Computed values

GGA-PBEsol predicts that Ti<sub>2</sub>AgLaO<sub>6</sub> in P4/mmm ((001)-plane biaxial strain: +3.6%, cell clamped out of plane) (remark: doubtful) has a hole mass (harmonic mean over directions) of 1.597 m_e.
PET-OMat-S+D3(BJ) (machine-learned potential) gives Zn<sub>2</sub>SSe in P3m1 (under an applied pressure of 1 GPa) (remark: without LO-TO splitting) a highest zone-center phonon frequency of 338 cm-1.
PET-OMat-S+D3(BJ) (machine-learned potential) predicts that SiSnO4 in Cmmm has a volume of 10 Å³/atom.
HSE06@PBE gives Al<sub>2</sub>In<sub>2</sub>PAs<sub>3</sub> in Cm (-1.6% [010] uniaxial strain) a computed band gap of 1.5 eV.
GGA-PBE predicts that delafossite CuRhO2 in R-3m has a computed band gap of 0.7 eV. In the lab, it shows an optical gap of 1.9 eV (roughly, at an unstated temperature, by diffuse reflectance, on a powder).
vdW-DF-cx gives NbSSe in P-3m1 a volume of 20 Å³/atom.
GGA-PBE predicts that In2TeS in Fmmm has a volume of 31 Å³/atom.
revPBE predicts that Ag in Fm-3m (at 7.5 GPa) has a volume of 17 Å³/atom. Experiment gives Ag (Fm-3m) at ambient pressure a volume of 17.06 Å³/atom (diffraction).
PET-OMat-S (machine-learned potential) predicts that Mo<sub>3</sub>WZrHf in R3m (ε<sub>biax</sub> = -1.5% in the (0001) plane) has an energy relative to the unstrained cell of 7.772 meV/atom and a mean in-plane stress, positive in tension of -4.662 GPa.
HSE predicts that zinc-blende AlAs in F-43m has a computed smallest direct gap of 2.873 eV. In experiments on it, the smallest direct gap is 2.9 eV (300 K).
r²SCAN gives wurtzite BP a shear modulus (Hill average) of 174.0 GPa, a Young's modulus (Hill average) of 389.2 GPa, an elastic constant C11 of 426.8 GPa, an elastic constant C12 of 57.77 GPa and an elastic constant C13 of 20.99 GPa. Measurements on BP (F-43m) find a shear modulus of 136 GPa and a Young's modulus of 324 GPa.
GGA-PBE gives BiGa3N4 in Pm a mean distance from the Bi site to its 4 nearest neighbours of 2.340 Å.